First-principles data

1. SnMgPb3S5 in #107, P = 2 GPa: CHGNet 0.3.0 (machine-learned potential) mean atomic volume 23.9 Å^3/atom
2. NbTiO4 in #65: WC mean atomic volume 11.1 Å^3/atom
3. Al11NiTa4 in #21: SevenNet-0 (machine-learned potential) mean atomic volume 15.7 Å^3/atom
4. ordered Sc0.5Ga0.25Al0.25N in #44, uniaxial [010] strain of +0.5%: MACE-MPA-0+D3(BJ) (machine-learned potential) mean atomic volume 10.2 Å^3/atom
5. zinc metasilicate (ZnSiO3) in #44, uniaxial [100] strain of +2.4%: rigid-ion Morse (force field) mean atomic volume 9.2 Å^3/atom [measured: unstrained ZnSiO3 (C2/c): volume 11.05 Å³/atom (diffraction)]
6. BiSbSe3 in #8: PBE+D3(BJ) mean atomic volume 26.8 Å^3/atom
7. TiTaNbC3 in I4mm, +1.6% biaxial strain in the (001) plane: PBEsol mean atomic volume 10.9 Å^3/atom
8. bayerite H3AlO3 in P21/c: PBE+D3(BJ) mean atomic volume 7.2 Å^3/atom